Computed values

CaHoFe2O6 in Pmn21 by Meep, on r2SCAN with the gap of HSE06 → 248 nm extinction ratio as a wire-grid polarizer 13.8 dB, TM transmittance of the wire-grid polarizer at 248 nm 43 %
Mg$_{2}$CdO$_{3}$ in Immm by r2SCAN+rVV10 → hole effective mass in the lightest direction 0.62 m0, highest hole effective mass in any crystal direction 8.98 m0, absolute VBM offset between spin channels 0.00 eV, vertical energy spacing from the valence band edge to the next band below 0.73 eV
SrLaEuNbO$_{6}$(110) surface in P-1 by r2SCAN (remark: may be polar) → E$_{surf}$ 0.98 J/m2
B20 RhSi in P213 by r2SCAN → compression modulus 246 GPa
NaInSe2 in R-3m, (10-14) surface by r2SCAN → E$_{surf}$ 0.27 J/m2
MnFeCo$_{2}$ in Fm-3m by r2SCAN → compression modulus 200 GPa
InSb(P$_{2}$O$_{7}$)$_{2}$ in Pna2$_{1}$ by DD-r2SCANH with spin-orbit coupling → offset of the lowest direct gap above the band gap computed with DD-r²SCANH 0.00 eV
ordered In$_{0.25}$Al$_{0.75}$As in P-43m by r2SCANh → formation energy -0.59 eV atom⁻¹
Sr$_{2}$SnO$_{4}$ in P4$_{2}$/ncm by HSE06 → calculated minimum direct band gap 4.57 eV; vs expt.: Sr2SnO4 (Cmce): optical gap = 4.6 eV (roughly, at an unstated temperature, by optical absorption)
γ-N(201) surface by r2SCAN+rVV10 → E$_{surf}$ 0.05 J/m2
FeUO$_{4}$ in Pca2$_{1}$ by r2SCAN+U → largest local moment 3.42 Bohr magnetons, magnetisation μ$_{0M}$ 0.00 T, magnetic energy difference ΔE = E$_{other}$ − E$_{FM}$ (lowest-energy other order) -3 meV per magnetic atom
CTAS (Ca$_{3}$Al$_{3}$TaSi$_{2}$O$_{14}$) by HSE06 → calculated band-gap energy 6.46 eV
Ni$_{2}$MnSi in Fm-3m by r2SCAN+DMFT at 600 K with a fixed double counting, paramagnetic, with an assumed rate for phonons → DMFT resistivity at 600 K 100 uOhm cm, thermopower at 600 K from DMFT 16.1 uV/K
anticotunnite Mg$_{2}$Si by r2SCAN → magnetization M 0.00 μ_B/atom
Sc5Hf3N8 in R-3m by phonons alone in r2SCAN, at 300 K → electron MFP at 300 K from r²SCAN 13.0 nm
Nb$_{5}$Si$_{3}$B in P6$_{3}$/mcm by r2SCAN → V/N 14.8 Å³/atom
BiGa$_{2}$S$_{4}$ in P4/nnc, temperature: 600, bands: hse06, doping: 19 by Boltzmann transport at a constant relaxation time (r2SCAN's bands fitted to HSE06's, without spin-orbit coupling) → p-type Seebeck coefficient S (10¹⁹ cm⁻³, 600 K, CRTA) 516 uV/K, hole inertial (conductivity) effective mass at 600 K for p = 10¹⁹ cm⁻³ 2.59 m0, complexity factor at 600 K under 10¹⁹ cm⁻³ hole doping 1.1, (S²σ)_max for hole doping (CRTA, τ = 10 fs, T = 600 K) 16.9 μW/(cm K²), best-axis power factor S²σ at optimal hole doping at 600 K for a relaxation time of 10 fs 31.3 μW/(cm K²), peak σS² along the most favourable axis relative to σS² along the least favourable axis at equal p-type doping (600 K) 3.0
CuZnGaTe3 in Cm, temperature: 300 by Boltzmann equation in PET-MAD, on a structure that the potential relaxed and DFT didn't → isotropic average of the lattice thermal conductivity κ$_{l}$ at 300 K from MLP-based BTE calculations 11.41 W/(m·K), phonon thermal conductivity in the direction of highest conductivity at 300 K from Boltzmann transport calculations with an ML potential 11.85 W/(m·K), Boltzmann-transport lattice thermal conductivity κ$_{l}$ along the poorest-conducting direction at 300 K from a machine-learned force field 10.83 W/(m·K), ratio of maximum to minimum directional lattice thermal conductivity at 300 K from the Boltzmann transport equation with a machine learning interatomic potential 1.09, orientation-averaged phonon thermal conductivity at 300 K excluding phonon-isotope scattering (BTE with MLIP force constants) 11.70 W/(m·K), average fractional linewidth Γ/ω at T = 300 K from the phonon BTE with an ML potential 1.12 %
HfTa$_{3}$Si$_{2}$ in Fmm2 by r2SCAN → ω$_{p}$,mid/ω$_{p}$,max (principal values) 0.66, solar absorptance α$_{s}$ (flat surface) 45 %, luminous transmittance in daylight (200 nm film) 0.00 %, LSPR quality factor −ε′/ε″ (λ = 555 nm) 0.00, optical reflectivity at a wavelength of 555 nm 51 %, absolute reflectance anisotropy between polarizations at 555 nm 8 points
AgBi$_{2}$Se$_{3}$Cl in C2/m by r2SCAN+rVV10 → mass density 7.04 g/cm3, formation energy with respect to competing phases 32 meV/atom, cohesive energy per atom 3.04 eV atom⁻¹
Sc2TiN3 in I4/mmm by r2SCAN → superconducting gap variation across the Fermi surface (r2SCAN, SOC-corrected where applicable) 319 %, r2SCAN London penetration depth λ$_{L}$ in the clean limit, including any SOC correction 47 nm, intrinsic coherence length ξ$_{0}$ (r²SCAN, SOC-corrected where applicable) 505 nm, r2SCAN λ⟨ω²⟩ with spin-orbit correction where applied 840 meV², logarithmic moment ω$_{log}$ of the Eliashberg spectral function at the r2SCAN level, after any spin-orbit correction 34.6 meV
As2Te in P-3m1 by r2SCAN+D4 → compression modulus 38 GPa
Sc$_{4}$GeTe$_{3}$ in Cmmm by r2SCAN → V/N 24.5 Å³/atom
Ni2Pa3B2N3 in I4/mmm by r2SCAN → ω$_{p}$,mid/ω$_{p}$,max (principal values) 1, solar absorptance α$_{s}$ (flat surface) 48 %, luminous transmittance in daylight (10 nm film) 32 %, LSPR quality factor −ε′/ε″ (λ = 633 nm) 0.0066, optical reflectivity at a wavelength of 633 nm 51 %, absolute reflectance anisotropy between polarizations at 633 nm 6 points